Calculated properties

* Cs2SeCl4Br2 (I4/mmm), -1.5% biaxial strain in the (001) plane: GGA-PBEsol static dielectric constant ε<sub>0</sub> 7.5
* Ruddlesden–Popper Cs<sub>3</sub>Cd<sub>2</sub>Cl<sub>7</sub>: r2SCAN+D3(BJ) static dielectric constant ε<sub>0</sub> 7.6
* ilmenite-type magnesium metagermanate (#148), under uniaxial strain of -3% in the [0001] direction: r²SCAN static dielectric constant ε<sub>0</sub> 9.9; vs measured: unstrained MgGeO3 (Pbca): static permittivity 6.8 (polycrystal, microwave dielectric measurement)
* Ir4As4Se3S (R3): GGA-PBEsol static dielectric constant ε<sub>0</sub> 21.1
* monoclinic TaNS (#12): GGA-PBEsol (remark: doubtful: it relaxed to a cell whose proportions differ from the given one's by over 8%) static dielectric constant ε<sub>0</sub> 16.0
* rhombohedral SrSnSe<sub>2</sub> (#166): GGA-PBEsol (remark: doubtful) static dielectric constant ε<sub>0</sub> 33.2
* orthorhombic strontium aluminate (#62), at 2.5 gigapascals: GGA-PBEsol static dielectric constant ε<sub>0</sub> 12.1
* ScInAl2N4 (P-4m2): GGA-PBEsol static dielectric constant ε<sub>0</sub> 10.8
* trigonal KLaSnF<sub>6</sub> (#143): r²SCAN static dielectric constant ε<sub>0</sub> 16.7
* tetragonal ordered MgSe<sub>0.2</sub>Te<sub>0.8</sub> (#119), biaxially strained by -3% in the (001) plane: r²SCAN static dielectric constant ε<sub>0</sub> 7.1
* monoclinic MgHfF<sub>6</sub> (#12): GGA-PBEsol static dielectric constant ε<sub>0</sub> 5.4
* rhombohedral CaBi<sub>2</sub>SnO<sub>6</sub> (#146), under uniaxial strain of -0.5% in the [11-20] direction: r²SCAN static dielectric constant ε<sub>0</sub> 37.5